Compound	Space group	System	Theory	Remark	Result	experiment
Ni2NbSn	Fm-3m	-	vdW-DF-cx	-	ΔH_f -0.24 eV atom⁻¹	-
bertrandite (Be4Si2O9H2)	-	-	DFT-LDA	-	cell volume per atom 8.5 Å3/atom	volume 8.94 Å³/atom (diffraction)
Ga3Nd3Ge2O10S3	No. 190	-	AM05	-	length of lattice vector a 10.045 Å; unit-cell parameter c 7.327 Å	a = 10.016, c = 7.337 Å (hexagonal, single crystal)
FeV2O4	Fd-3m	-	r2SCAN+rVV10	-	ΔH_f -2.35 eV atom⁻¹	-
B1 rubidium chloride	-	structure relaxed with r2SCAN+rVV10	r2SCAN+rVV10 with independent particles and G0W0's gap, at 589 nm	-	refraction index 1.49; birefringence Δn 0.000	refractive index 1.53 (at 351 nm)
Ga2BaSi2O8	No. 15	-	PBE+D3	-	cell volume per atom 14.9 Å3/atom	volume 14.66 Å³/atom (diffraction)
rutile magnesium fluoride	-	-	rVV10	without LO-TO splitting	top zone-centre optical mode 503 1/cm	highest zone-centre phonon 515 cm⁻¹ (polarized Raman scattering at room temperature)
CuAg3S2	No. 141	-	rev-vdW-DF2	-	cell volume per atom 17.9 Å3/atom	volume 18.41 Å³/atom (diffraction)